{"compound": "HfZr2Pt2", "space_group": "P4/mbm", "method": "DFT-r2SCAN", "mean Bader basin volume (Hf) [Å³]": 19.1, "mean Bader basin volume (Zr) [Å³]": 14.1, "mean Bader basin volume (Pt) [Å³]": 25.8}
{"compound": "KAu(NO3)4", "space_group": "P2_1/c", "method": "DFT-r2SCAN", "bulk modulus [GPa]": 11}
{"compound": "ordered Sn0.5Ge0.5Te", "space_group": "Pm", "method": "r2SCAN+rVV10", "mean Bader basin volume (Sn) [Å³]": 25.0, "mean Bader basin volume (Ge) [Å³]": 22.9, "mean Bader basin volume (Te) [Å³]": 36.3}
{"compound": "HfFeSi2", "space_group": "Pnma", "method": "DFT-r2SCAN", "unscreened plasma energy of free electrons [eV]": 2.03, "least unscreened plasma energy over polarisations [eV]": 0.93, "lowest plasmon [eV]": 20.53, "sunlight absorbed by an opaque piece [%]": 48, "daylight through a 10 nm film [%]": 16, "width of hyperbolic range [eV]": 0.00}
{"compound": "Sc4Pd3Ag", "space_group": "P4/mmm", "method": "DFT-r2SCAN", "colour CIELAB (L*)": 70, "colour CIELAB (a*)": 9, "colour CIELAB (b*)": 24, "colour CIELAB (C*)": 25}
{"compound": "Sc6BiAs2P3", "space_group": "C2/m", "method": "DFT-r2SCAN", "mean Bader charge (Sc) [e]": 1.67, "mean Bader charge (Bi) [e]": -1.31, "mean Bader charge (As) [e]": -1.67, "mean Bader charge (P) [e]": -1.78}
{"compound": "tetragonal BaC2", "space_group": "I4/mmm", "method": "DFT-r2SCAN", "mean Bader basin volume (Ba) [Å³]": 27.5, "mean Bader basin volume (C) [Å³]": 21.0}
{"compound": "InGaTe", "space_group": "P3m1", "method": "r2SCAN+rVV10", "electrons per atom (filled shells, In 5s)": 1.4, "band centre from the Fermi level (filled shells, In 5s) [eV]": -4.86, "electrons per atom (filled shells, In 5p)": 1.5, "electrons per atom (filled shells, Ga 4s)": 1.4, "band centre from the Fermi level (filled shells, Ga 4s) [eV]": -5.77, "electrons per atom (filled shells, Ga 4p)": 1.8}
{"compound": "layered perovskite K2NiF4", "method": "r2SCAN+U", "electron density of states mass [m_e]": 7.4, "effective density of conduction states at 300 K [per cm³]": 5e+20, "distance to the next conduction band of its spin [eV]": 0.21, "hole mass [m_e]": 40, "hole density of states mass [m_e]": 28, "effective density of valence states at 300 K [per cm³]": 3.6e+21}
{"compound": "Sc3Zr3MnTe2", "space_group": "P-62m", "method": "DFT-r2SCAN", "mean interband ε2 from 800 to 2500 nm": 33}
{"compound": "MgIrIn", "space_group": "Fddd", "method": "DFT-r2SCAN", "energy of formation [eV/atom]": -0.35}
{"compound": "(H3O)2C2O2N8", "space_group": "C2/m", "method": "r2SCAN+rVV10", "hole mass (at 2° from a) [m_e]": 2.4, "hole mass (at 2° from the normal to the ab plane) [m_e]": 4.4, "hole mass (along b) [m_e]": 15}
{"compound": "La2Bi2Ti3O12", "space_group": "Fmm2", "method": "r2SCAN shifted to the HSE06 gap", "onset of direct absorption at 1 per μm [eV]": 4.08, "theoretical onset above band gap [eV]": 0.60, "onset of direct absorption at 10 per μm [eV]": 4.70, "direct absorption at 589 nm [per μm]": 0.00, "efficiency of an ideal solar cell 0.5 μm thick by direct absorption [%]": 0.1}
{"compound": "RbCdVBr6", "space_group": "C2", "method": "r2SCAN+U+rVV10", "field gradient Vzz (V) [×10²¹ V/m²]": 6.66, "field gradient's asymmetry (V)": 0.70, "quadrupole coupling size (V) [MHz]": 8.38, "highest NQR line (V) [MHz]": 1.70}
{"compound": "HfPd8Ga2", "space_group": "C2/m", "method": "DFT-r2SCAN", "reflectance (450 nm) [%]": 53, "reflectance (550 nm) [%]": 54, "reflectance (633 nm) [%]": 54, "reflectance (650 nm) [%]": 55}
{"compound": "Rb2LaGdO4", "space_group": "P-3m1", "method": "r2SCAN shifted to the HSE06 gap", "onset of direct absorption at 1 per μm [eV]": 5.14, "theoretical onset above band gap [eV]": 0.14, "onset of direct absorption at 10 per μm [eV]": 5.46, "direct absorption at 589 nm [per μm]": 0.00, "efficiency of an ideal solar cell 0.5 μm thick by direct absorption [%]": 0.0}
{"compound": "In4Sb2S9", "space_group": "P-3c1", "method": "DFT-r2SCAN", "distance to the next valence band [eV]": 0.08}
{"compound": "K2ZnGeS4", "space_group": "I-4", "method": "r2SCAN with spin–orbit coupling", "valence spin splitting [meV]": 0.00, "valence spin splitting coefficient α [eV Å]": 0.05, "conduction spin splitting [meV]": 0.00}
{"compound": "Ga3AsTeSe2", "space_group": "Cm", "method": "r2SCAN+rVV10", "nearest neighbours (Ga–Se) [Å]": 2.33, "nearest neighbours (Ga–As) [Å]": 2.44, "nearest neighbours (Ga–Te) [Å]": 2.61}
{"compound": "BaCeAuTeSe2", "space_group": "Cmcm", "method": "r2SCAN+rVV10", "energy of formation [eV/atom]": -1.65}
{"compound": "ScRuSb", "space_group": "P-62m", "method": "DFT-r2SCAN", "electrons per atom (filled shells, Sc 3d)": 1.9, "band centre from the Fermi level (filled shells, Sc 3d) [eV]": -2.30, "electrons per atom (filled shells, Ru 4d)": 7.6, "band centre from the Fermi level (filled shells, Ru 4d) [eV]": -2.16, "electrons per atom (filled shells, Sb 5s)": 1.4, "band centre from the Fermi level (filled shells, Sb 5s) [eV]": -10.52}
{"compound": "LiCe2Br8", "space_group": "C2/m", "method": "r2SCAN+rVV10", "volume [Å³/atom]": 29.1}
{"compound": "KAcCuO3", "space_group": "C2/m", "method": "DFT-r2SCAN", "theoretical band gap [eV]": 1.09}
{"compound": "C2H4F2O6Pb2S2", "space_group": "C2/c", "method": "r2SCAN+rVV10", "energy above hull [meV/atom]": 96, "cohesive energy [eV/atom]": 4.35, "density [g/cm³]": 4.98, "formation energy with spin-orbit coupling [eV/atom]": -1.198}
{"compound": "K2Ca3Si3O10", "space_group": "P-1", "method": "DFT-HSE06", "theoretical least direct gap [eV]": 6.02, "theoretical band gap with spin-orbit coupling [eV]": 5.85}
{"compound": "h-WO3", "space_group": "P6/mmm", "experiment": "WO3 (P21/c): smallest direct gap 3.5 eV (direct optical gap, photoelectrochemical); WO3 (P6/mmm): band gap 2.81 eV (nanostructure, UV-vis diffuse reflectance)", "method": "GW (G0W0 from r2SCAN)", "theoretical least direct gap [eV]": 2.38, "quasiparticle weight at valence top": 0.70, "quasiparticle weight at conduction bottom": 0.78, "theoretical band gap with spin-orbit coupling [eV]": 1.51, "theoretical least direct gap with spin-orbit coupling [eV]": 2.36}
{"compound": "Sr2In3Sn2", "space_group": "C2/m", "method": "DFT-r2SCAN", "permittivity at 633 nm (ε1)": 2.2, "permittivity at 633 nm (ε2)": 24}
{"compound": "Ti3PtC", "space_group": "R-3c", "method": "DFT-r2SCAN", "nearest neighbours (Ti–C) [Å]": 2.11, "nearest neighbours (Ti–Pt) [Å]": 2.54}
{"compound": "Fr2CdH4", "space_group": "Pnma", "method": "DFT-r2SCAN", "electrons per atom (filled shells, Cd 4d)": 10, "band centre from the valence band top (filled shells, Cd 4d) [eV]": -6.62, "electrons per atom (filled shells, H 1s)": 1.6, "band centre from the valence band top (filled shells, H 1s) [eV]": -0.91}
{"compound": "Ti10RhSb5", "space_group": "I422", "method": "DFT-r2SCAN", "width of hyperbolic range [eV]": 0.00, "mean interband ε2 from 800 to 2500 nm": 45}
{"compound": "Y2Ni2Ga7Ge", "space_group": "I4mm", "method": "DFT-r2SCAN", "nearest neighbours (Ni–Ga) [Å]": 2.28, "nearest neighbours (Y–Ge) [Å]": 2.95, "nearest neighbours (Y–Ga) [Å]": 3.00}
{"compound": "PbCuCmSe3", "space_group": "Cmcm", "method": "DFT-HSE06", "theoretical least direct gap [eV]": 2.08, "theoretical band gap with spin-orbit coupling [eV]": 1.64}